Computed values

1. AlB2Ru2 (space group Cmmm, orthorhombic): r²SCAN electronic density of states near the Fermi level (within about 0.2 eV) 0.312 states/eV per atom
2. B3Ta3W (space group R3m, rhombohedral): MS1 electronic density of states near the Fermi level (within about 0.2 eV) 0.418 states/eV per atom
3. L1₂-ordered AgPt3, +1.5% [111] uniaxial strain: SCAN electronic density of states near the Fermi level (within about 0.2 eV) 0.865 states/eV per atom, mean Fermi speed 4.142 10⁵ m/s
4. NiTeTl (space group C2/m, monoclinic), with the lattice vectors of NiTlSe: r2SCAN+rVV10 electronic density of states near the Fermi level (within about 0.2 eV) 0.354 states/eV per atom
5. rock salt zinc(II) sulfide, (001)-plane biaxial strain: -2.4%, cell clamped out of plane: r2SCAN+D3(BJ) electronic density of states near the Fermi level (within about 0.2 eV) 0.083 states/eV per atom, energy difference ΔE with respect to the unstrained lattice 15.73 meV per atom, mean in-plane stress (negative in compression) -6.566 GPa
6. AsBa4Te3 (space group Pm-3m, cubic), with the lattice vectors of Ba4AsSe3: MS2 electronic density of states near the Fermi level (within about 0.2 eV) 0.539 states/eV per atom
7. NpCuSbO (space group P4/nmm): GGA-PBEsol electronic density of states near the Fermi level (within about 0.2 eV) 1.530 states/eV per atom, spin polarisation of the electronic states near the Fermi level 87.13 %, highest spin magnetic moment among all atomic sites 2.912 μB
8. Mo3Zr4 (space group C2/m, monoclinic): r2SCAN-L electronic density of states near the Fermi level (within about 0.2 eV) 1.206 states/eV per atom
9. Al3ReSi2Zr3 (space group P-62m, hexagonal), +3% [0001] uniaxial strain: vdW-DF3-opt2 electronic density of states near the Fermi level (within about 0.2 eV) 0.563 states/eV per atom
10. Mg2TaSe3 (space group P-3m1): rSCAN electronic density of states near the Fermi level (within about 0.2 eV) 0.330 states/eV per atom
11. AgCu2Rh (space group Pmm2, orthorhombic): optB88-vdW electronic density of states near the Fermi level (within about 0.2 eV) 0.704 states/eV per atom
12. CoPd3 (space group Cmmm, orthorhombic): HISS electronic density of states near the Fermi level (within about 0.2 eV) 0.338 states/eV per atom, spin polarisation of the electronic states near the Fermi level -42.99 %, highest spin magnetic moment among all atomic sites 2.565 μB [lab value: CoPd3 (alloy, Fm-3m): ordered moment 2 μB (for Co, neutron diffuse scattering)]
13. Ir3CuAl6 (space group P3m1), +1% biaxial strain in the (0001) plane: r²SCAN electronic density of states near the Fermi level (within about 0.2 eV) 0.397 states/eV per atom, energy difference ΔE with respect to the unstrained lattice 2.918 meV per atom, mean in-plane stress (negative in compression) 2.958 GPa
14. TaPd (space group P4/nmm): rSCAN electronic density of states near the Fermi level (within about 0.2 eV) 0.519 states/eV per atom, mean Fermi speed 4.686 10⁵ m/s
15. Hf4NiTa5 (space group P4/mmm, tetragonal): HSE06 electronic density of states near the Fermi level (within about 0.2 eV) 0.942 states/eV per atom
16. AuCu2In2NiTa2 (space group P-4m2, tetragonal): LDA electronic density of states near the Fermi level (within about 0.2 eV) 0.560 states/eV per atom
17. Ta2Mn3Co (space group R-3m): OFR2 electronic density of states near the Fermi level (within about 0.2 eV) 1.054 states/eV per atom
18. In4Ni (space group Im-3m, cubic): GGA-PBEsol (remark: doubtful) electronic density of states near the Fermi level (within about 0.2 eV) 0.538 states/eV per atom
19. AuCaFeSi2 (space group I-4m2, tetragonal): OFR2 (remark: not the ground state) electronic density of states near the Fermi level (within about 0.2 eV) 0.676 states/eV per atom, spin polarisation of the electronic states near the Fermi level -26.55 %, highest spin magnetic moment among all atomic sites 1.952 μB
20. Al2Ca (space group R-3m, rhombohedral): AM05 electronic density of states near the Fermi level (within about 0.2 eV) 0.499 states/eV per atom, mean Fermi speed 6.733 10⁵ m/s
21. Ni7Pt (space group P-6m2, hexagonal): HSE06 electronic density of states near the Fermi level (within about 0.2 eV) 0.254 states/eV per atom, spin polarisation of the electronic states near the Fermi level -15.02 %, highest spin magnetic moment among all atomic sites 1.012 μB
22. B4Cr3 (space group Immm, orthorhombic), -1.6% [001] uniaxial strain: v2-sregTM electronic density of states near the Fermi level (within about 0.2 eV) 0.655 states/eV per atom
23. As3Ba2Pd4Sb (space group P-4m2, tetragonal): r²SCAN electronic density of states near the Fermi level (within about 0.2 eV) 0.560 states/eV per atom
24. K2WCl4I2 (space group I4/mmm): LDA electronic density of states near the Fermi level (within about 0.2 eV) 0.940 states/eV per atom
25. Al2Co3Cu (space group P4/mmm, tetragonal), with the lattice vectors of TiCo3Al2: GGA-PBEsol electronic density of states near the Fermi level (within about 0.2 eV) 0.966 states/eV per atom, spin polarisation of the electronic states near the Fermi level -63.08 %, highest spin magnetic moment among all atomic sites 0.643 μB, magnetocrystalline anisotropy per atom (positive favours an easy axis over an easy plane) -0.023 meV per atom, volumetric magnetocrystalline anisotropy Kmc (positive for easy axis, negative for easy plane) -0.310 MJ/m³, atomic orbital magnetic moment (most magnetic element) 0.025 μB
26. NbSeSi (space group P4/nmm, tetragonal), (001) biaxial strain, ε = +1.6%: LDA (VWN) electronic density of states near the Fermi level (within about 0.2 eV) 0.458 states/eV per atom
27. CoCuMg2O6 (space group R3, rhombohedral), with the lattice vectors of Mg2IrCuO6: optPBE-vdW electronic density of states near the Fermi level (within about 0.2 eV) 0.765 states/eV per atom, spin polarisation of the electronic states near the Fermi level -13.61 %, highest spin magnetic moment among all atomic sites 1.177 μB
28. Co3Ni2 (space group P4/mmm, tetragonal): HSE06 electronic density of states near the Fermi level (within about 0.2 eV) 0.477 states/eV per atom, spin polarisation of the electronic states near the Fermi level -54.81 %, highest spin magnetic moment among all atomic sites 2.145 μB
29. Cu2NiRu5 (space group R-3m, rhombohedral): BEEF-vdW electronic density of states near the Fermi level (within about 0.2 eV) 1.146 states/eV per atom, spin polarisation of the electronic states near the Fermi level 10.85 %, highest spin magnetic moment among all atomic sites 0.896 μB
30. InSr (space group R-3m, rhombohedral), CuPt-type before relaxation: HSE12s electronic density of states near the Fermi level (within about 0.2 eV) 0.751 states/eV per atom, mean Fermi speed 5.396 10⁵ m/s, VRH shear modulus G 8.41 GPa, aggregate Young's modulus Y (VRH) 22.50 GPa, stiffness matrix element C11 32.49 GPa, stiffness matrix element C12 14.96 GPa
31. Ta2GaCl6 (space group C2/m), -1.5% biaxial strain in the (001) plane: OFR2 electronic density of states near the Fermi level (within about 0.2 eV) 0.160 states/eV per atom
32. ZnSbAs (space group P3m1): LAK electronic density of states near the Fermi level (within about 0.2 eV) 0.362 states/eV per atom, mean Fermi speed 9.384 10⁵ m/s